Within SCAN, YNb$_{2}$V$_{4}$Sn$_{6}$ (space group C222, No. 21) is found to have a DOS near E$_{F}$ (about ±0.4 eV) of 0.519 states/eV per atom. Within PBEsol, S substituting for P in MnCoP (space group Pnma) (25% S) is found to have a DOS near E$_{F}$ (about ±0.4 eV) of 0.547 states/eV per atom, a spin polarisation near the Fermi level of -28.47 %, a net spin magnetic moment per cell of 11.38 Bohr magnetons and a highest spin moment of any atom of 2.542 Bohr magnetons. Within PBEsol, the (10$\bar{1}$0) surface plane of zincite (zinc oxide) (5.6 Å film) is found to have an ionization energy of 5.85 eV. In the lab, the (10-10) surface of ZnO (P63mc) shows an ionisation energy of 7.82 eV ((10-10) face). rock-salt hafnium nitride (110) (space group Fm$\bar{3}$m, No. 225) (12.8 Å film) was studied in PBE, where its surface energy σ equals 2.66 J m⁻². A neutral Co monovacancy in CoNi (space group R$\bar{3}$m, No. 166) (32-atom cell) was studied in r2SCAN, where its DOS near E$_{F}$ (about ±0.4 eV) equals 1.017 states/eV per atom, its spin polarisation near the Fermi level equals -75.20 %, its net spin magnetic moment per cell equals 39.08 Bohr magnetons and its highest spin moment of any atom equals 1.956 Bohr magnetons. Within r2SCAN, AuPdZn$_{2}$ (110) (space group Fm$\bar{3}$m, No. 225) (8.8 Å film) is found to have a surface energy σ of 1.09 J m⁻². Within PBE+D3(BJ), a sheet of Cu2WS2Se2 (space group Cmm2) (1 layer) (remark: doubtful) is found to have an E$_{vac}$ − E$_{CBM}$ of 4.12 eV. Within WC, HZO (001) (space group P2$_{1}$, No. 4) (10.4 Å film) (remark: doubtful: it includes the strain energy of another functional's geometry) is found to have a surface energy σ of 2.36 J m⁻².